Simulation summary

- GeSi4 (space group R-3m), -1.5% biaxial strain in the (0001) plane: GFN1-xTB (tight binding) cell volume per atom 22.0 Å^3/atom
- Ga4Se3S (space group P3m1), -1% biaxial strain in the (0001) plane: PBE+D3(BJ) unit cell dimension a 3.701 Å, c 15.83 Å, ρ_calc 4.847 g/cm³, ⟨dNN⟩ 2.437 Å, shortest center-to-vertex distance in the S coordination polyhedron 2.383 Å, longest S–neighbour distance in the first coordination sphere 2.383 Å
- monoclinic SnSi5Ge6 (space group Cm, no. 8): SevenNet-l3i5 (machine-learned potential) formation enthalpy 0.04 eV/atom
- monoclinic AlVNa2O4 (space group C2/m, no. 12), AFM, alternating (001) planes: DFT (PBE) cell volume per atom 10.2 Å^3/atom
- trigonal Ga8Te2Se5S (space group P3m1, no. 156), [11-20] axis strained by -1.5%, remaining dimensions unchanged: DFT-LDA computed energy gap 0.18 eV
- rhombohedral GaInNSb (space group R3m, no. 160), (0001) in-plane biaxial strain of -1%: DFT (PBEsol) cell volume per atom 21.1 Å^3/atom
- trigonal Zn2PbSSe2 (space group P-3m1, no. 164): revPBE formation enthalpy -0.38 eV/atom
- 3C-GaP: LAK (remark: without LO-TO splitting) highest-frequency Γ mode without LO–TO splitting 363 cm⁻¹; vs experiment: highest zone-centre phonon 366 cm⁻¹ (300 K, infrared reflectivity)
- NiRu (space group P4/mmm): DFT (PBEsol) formation enthalpy 0.16 eV/atom
- Mn2CoNi (space group Pmmm), +2.25% biaxial strain in the (100) plane: DFT (r2SCAN) density of states N(E) averaged over approximately EF ± 0.4 eV 0.794 states/eV per atom, spin polarisation in the vicinity of the Fermi level -46.22 %, largest atomic spin magnetic moment 3.548 μB
- CrB-type CaSi (space group Cmcm): DFT (PBE) density of states N(E) averaged over approximately EF ± 0.2 eV 0.453 states/eV per atom, direction-averaged Drude plasma frequency 2.949 eV, ⟨ρλ⟩ (orientational average) 25.44 10⁻¹⁶ Ω m²
- trigonal NdLaO3 (space group P3m1, no. 156), (0001) in-plane biaxial strain of +1%: DFT (PBE) cell volume per atom 16.1 Å^3/atom
- Al5PAs3Sb (space group R3m): DFT (PBEsol) effective mass of electrons 0.33 m₀
- trigonal Ta2Hf3S6Se4 (space group P3m1, no. 156): PBE+D3(BJ) density of states N(E) averaged over approximately EF ± 0.4 eV 0.299 states/eV per atom
- monoclinic AlGa6As6Sb (space group Cm, no. 8), (001) in-plane biaxial strain of +0.8%: PET-OMat-S (machine-learned potential) cell volume per atom 24.9 Å^3/atom
- TaW (space group Cmmm): WC density of states N(E) averaged over approximately EF ± 0.2 eV 0.757 states/eV per atom, mean Fermi speed 6.317 10⁵ m/s
- CaGa2ZrO6 (space group I-42m), at 5 GPa: PET-OMAD-S (machine-learned potential) cell volume per atom 10.4 Å^3/atom
- hexagonal WC (space group P-6m2): DFT (PBEsol) K0 409 GPa; vs experiment: bulk modulus 397 GPa (powder, synchrotron XRD in a diamond anvil cell)
- alpha-AlH3: HSE06@PBE computed energy gap 3.65 eV; vs experiment: optical gap 3.72 eV (powder, UV-vis diffuse reflectance absorption edge)
- monoclinic Cd2Sb2O7 (space group C2/m, no. 12): DFT (PBE) effective mass of electrons 0.25 m₀
- trigonal Hg2SSe (space group P3m1, no. 156), under uniaxial strain of +1% in the [0001] direction: PET-MAD-S 1.6 (machine-learned potential) cell volume per atom 28.1 Å^3/atom
- orthorhombic SnGeS4 (space group Cmmm, no. 65): MACE-MPA-0 (machine-learned potential) cell volume per atom 22.2 Å^3/atom
- cubic TiC: DFT-LDA (remark: without LO-TO splitting) highest-frequency Γ mode without LO–TO splitting 553 cm⁻¹
- orthorhombic CuPd3 (space group Cmmm, no. 65): DFT (PBEsol) density of states N(E) averaged over approximately EF ± 0.2 eV 1.105 states/eV per atom